Simulation summary

formula; symmetry; theory; computed band gap [eV]; expt.
rhombohedral In2O3; -; DFT-PBEsol; 1.15; optical gap 3.08 eV (rhombohedral (corundum-type), from the matched diffraction card and hexagonal indexing, powder, UV-visible absorption)
trigonal Ge2Sb2S5; P-3m1, no. 164; HSE06@PBE; 0.74; -